- Fe2NiGa (I4/mmm): PBEsol magnetic moment 1.1 μ_B/atom [experiment: Fe2NiGa (inverse Heusler, Hg2CuTi type, F-43m): saturation moment per atom 1.222 μB (SQUID magnetometry)]
- TiRh3 (Pm-3m), Mn substituting for Ti, 1 in 8: r²SCAN unit-cell parameter a 3.819 Å, average distance from the impurity site to the 12 nearest atoms 2.697 Å, relative change in volume per atom -0.110 %
- TlO3Cl (R3m), Cl_Tl^×, supercell of 35 atoms: PBEsol (remark: doubtful: the moment doesn't fit the electron count, so bands are partly filled on this k-mesh) net spin magnetic moment per cell 1.794 Bohr magnetons, largest atomic spin magnetic moment 0.410 Bohr magnetons
- Hf2Cu2Ga (P4/mbm), (101) surface, 13.2 Å film: HISS electronic density of states near the Fermi level (within about 0.2 eV) 0.449 states/eV per atom